DFT results

Crystal; Symmetry; System; experiment; Method; Volume [Å³ per atom]
MoTa₅; Cmmm; -; -; EAM (force field); 17.6
PdPt3Se4; C2/m; -; -; SOGGA; 18.2
H₂ILi; Pmmn; -; -; BEEF-vdW; 22.3
Al4CSO3; Cmc21; -; -; MACE-MPA-0+D3(BJ) (machine-learned potential); 13.3
BaSrAu2P2; P-3m1; -; -; PET-OMAD-S (machine-learned potential); 23.6
ordered BeHg₂Se₂.₅Te₀.₅; P3m1; -; -; DFT (r2SCAN); 26.1
ordered Hf₀.₅Zr₀.₅Ge; R3̄m; -; -; DFT (r2SCAN); 20.2
CoRhTa; C2/m; (001) biaxial strain, ε = -1.5%; -; BEEF-vdW; 14.0
As₇BGa₅In; R3m; uniaxially strained by -1.5% along [0001]; -; hybrid DFT (HSE06); 22.2
Al₂CoFe; Fm3̄m; pressure: 10 GPa; -; EAM (force field); 12.4
Al5P2As3; I-4m2; -; -; MACE-MPA-0 (machine-learned potential); 22.3
ordered K₀.₅Na₀.₅MgGe₂O₅F; C2/m; -; -; DFT-PBEsol; 13.6
ordered Mg₀.₄Hg₀.₄Zn₀.₂S; R3m; (112̄0) biaxial strain, ε = -0.75%; -; DFT-PBEsol; 22.8
chalcopyrite As₂BeGe; -; -; -; r²SCAN0; 19.4
Al₄As₃GaNP; Cm; -; -; GFN1-xTB (tight binding); 19.6
InGa3As3N; Pm; +3.6% uniaxial strain along [001]; -; r²SCAN+D3(BJ)-ATM; 20.9
tantalum(IV) carbide; P6̄2m; -; TaC (Fm-3m): volume 11.04 Å³/atom (diffraction); PET-OMat-S (machine-learned potential); 12.3
ordered Hf₀.₅Zr₀.₅S₂; P3̄m1; (0001) biaxial strain, ε = +0.75%; -; r²SCAN+D3(BJ); 22.7
PdSe2; Pa-3; at 8 GPa; PdSe2 (Pbca) at ambient pressure: volume 21.20 Å³/atom (diffraction); PET-OMAD-S (machine-learned potential); 18.0
Zr2TaCN; C2; -; -; DFT (LDA); 13.5
CdCuOS; P4/nmm; +0.75% biaxial strain in the (100) plane; -; SevenNet-0 (machine-learned potential); 16.0
ordered Al₀.₅Ga₀.₅SiO₃; P31m; -; -; MACE-MPA-0+D3(BJ) (machine-learned potential); 11.4
AsFrNa₂S₄; I4̄2m; -; -; DFT (LDA); 27.0
In₂STe₂; Imm2; -; -; hybrid DFT (HSE06); 34.3